| Compound | Symmetry | System | experiment | Method | Remark | Electron affinity [eV] |
|---|---|---|---|---|---|---|
| (100) tetragonal B1 P1 S4 surface | I-4, tetragonal | 10.6 Å thin film | - | PBEsol | - | 3.3 |
| trigonal Br6 Pb1 Zr1 | P312, trigonal | 2D sheet, 2-layer-thick film | - | HSE06@PBE | - | 3.5 |
| B1 N1 | - | Si substituting for N in a sheet, on 1 of 16 sublattice sites | - | r2SCAN | doubtful | 4.2 |
| 2H-MoTe2 | P63/mmc, hexagonal | 2D sheet, 1 ML | MoTe2 (P63/mmc): electron affinity = 4.14 eV (film, 5.6 nm, UPS valence edge combined with the Tauc gap) | r2SCAN+rVV10 | - | 3.9 |